DFT results

| crystal | symmetry | theory | remark | result | experiment |
|---|---|---|---|---|---|
| MoF5 | C2/m | r²SCAN | - | magnetic moment 0.00 Bohr magnetons per atom | - |
| Ag2O4W | Pnn2 | PET-MAD, harmonic, on a structure that the potential relaxed and DFT didn't | without LO-TO splitting | ω_max(Γ) 875 cm⁻¹ | Ag2O4W (Fd-3m): highest zone-centre phonon 912 cm⁻¹ (powder, micro-Raman) |
| Ni5Pr | P6/mmm | vdW-DF-cx | - | cell volume per atom 13.7 Å^3/atom | volume 14.17 Å³/atom (diffraction) |
| half-Heusler NiSbTi | - | revTPSS | - | magnetic moment 0.00 Bohr magnetons per atom | - |
| MgGa2S4 | C2/c | revPBE | of the electrons alone, at long wavelengths | optical refractive index 2.32; birefringence 0.125 | - |
| YLF (F4LiY) | - | LDA | without LO-TO splitting | ω_max(Γ) 500 cm⁻¹ | highest zone-centre phonon 447 cm⁻¹ (Raman) |
| MnNi | P4/mmm | r²SCAN | - | cell volume per atom 12.5 Å^3/atom | volume 11.89 Å³/atom (diffraction) |
| B2 RuTi | - | HSE06+D3 | - | enthalpy of formation -1.04 eV per atom | formation enthalpy -154 kJ/mol (by calorimetry) |
| CSTi2 | P63/mmc | OFR2 | - | longitudinal sound velocity 8.97 km s⁻¹; vT 5.45 km s⁻¹; Debye temperature TD 775 K | longitudinal speed of sound 8180 m/s (polycrystal), transverse speed of sound 5248 m/s (polycrystal), Debye temperature 745 K (hexagonal 211 MAX phase, ceramic, 300 K, from elastic constants, ultrasonic time-of-flight) |
| tetragonal Heusler FeRh2Sn | - | revPBE+D3 | - | enthalpy of formation -0.34 eV per atom | - |
| orthorhombic perovskite O3SrZr | Pnma | r2SCAN+D4 | - | enthalpy of formation -3.64 eV per atom | formation enthalpy -1767.3 kJ/mol (298 K) |
| TlBiS2 | R-3m | B3LYP | - | enthalpy of formation -0.45 eV per atom | - |